Ba2FePdCuZnAs4 in Pccm; r²SCAN; ΔEf: -0.72 eV/atom
orthorhombic Al1 Fe1 O5 Sr2 in Ima2, no. 46; r2SCAN+U; net magnetization: 0.00 μB per atom
tetragonal Bi1 K1 Mg1 in P4/nmm, no. 129, neutral missing Mg atom, Mg-rich regime; r²SCAN; ΔEf: 2.47 eV
cubic C1 Ni6 Sn2 in Fm-3m, no. 225, face: (1 0 0); PBEsol, with faces that a learned potential relaxed and DFT didn't; formation energy of a 5 nm nanoparticle from MLIP-relaxed slabs (no DFT relaxation): -0.013 eV/atom
UNiSi2 in Cmcm, (001) surface; r²SCAN; surface energy: 1.59 J m⁻²
V2B5 in P6/mmm; r²SCAN; ΔEf: -0.61 eV/atom
tetragonal Ag1 In1 Te2 in I-42d, no. 122; HSE; calculated minimum direct band gap: 0.98 eV; calculated SOC-corrected band gap: 0.75 eV [observed: smallest direct gap 1.12 eV (300 K, absorption), band gap 1.04 eV]
orthorhombic N5 Ti1 W2 in Cmcm, no. 63; r²SCAN; crystal density: 8.49 g/cm^3; cohesive energy per atom: 6.31 eV/atom; DOS at EF: 0.382 per eV per atom